Calculated properties

compound, symmetry, case, method, remark, computed band-gap energy [eV], measured
antifluorite lithium telluride, -, -, PBE0@PBE, -, 3.8, -
cubic InNaCs₂F₆, Fm-3m, -, GGA-PBEsol, -, 5.5, -
rhombohedral zinc silicon nitride (ZnSiN₂), R-3m, "ε_biax = +1.6% in the (0001) plane, all other strains zero", mBJ, -, 3.4, -
wurtzite silicon carbide, -, pressure: 2 GPa, GW (G₀W₀@PBE), -, 3.1, "SiC (2H, P63mc) at ambient pressure: band gap = 3.2 eV"
chalcopyrite cadmium silicon arsenide, -, -, GGA-PBE, -, 0.4, "band gap = 1.55 eV (chalcopyrite, 298 K, direct)"
trigonal WZrN, P3m1, -, r2SCAN meta-GGA, -, 0.0, -
trigonal HfSiC₂, P3m1, keeping the TiSiC₂ lattice, B3LYP, -, 2.3, -
MgGeN2, P3m1, -0.75% biaxial strain in the (0001) plane, HSE06@PBE, -, 1.5, "MgGeN2 (Pna21): band gap = 4.28 eV (film, optical transmittance)"
tetragonal B₃N₂P, I-4m2, -1% biaxial strain parallel to (100), optB88-vdW, -, 1.5, -
tetragonal lead titanate (PbTiO₃), P4mm, -, GGA-PBE, doubtful: it relaxed to a cell whose proportions differ from the given one's by over 8%, 1.9, -
cubic HgZn₃Se₄, P-43m, -, GGA-PBEsol, -, 0.6, -
zinc-blende cadmium telluride, -, +2% biaxial strain parallel to (001), GGA-PBEsol, -, 0.5, unstrained CdTe (F-43m): band gap = 1.47 eV (direct)
Sc2SeS, P4/mmm, -, optB88-vdW, -, 0.0, -
B2 ruthenium aluminide, -, +2.4% biaxial strain parallel to (001), r2SCAN meta-GGA, -, 0.0, "unstrained RuAl (Pm-3m): band gap = 0 eV (metallic, no gap)"
InAlN2, R3m, on the lattice of GaAlN2, r2SCAN+D4, -, 1.8, "Al0.5In0.5N (alloy, wurtzite, P63mc): optical gap = 2.56 eV (film, sputtered on sapphire, degenerate n-type 10^20-10^21 cm-3, Burstein-Moss shifted)"
trigonal PbAs₂O₆, P-31m, -, HSE03, -, 3.3, -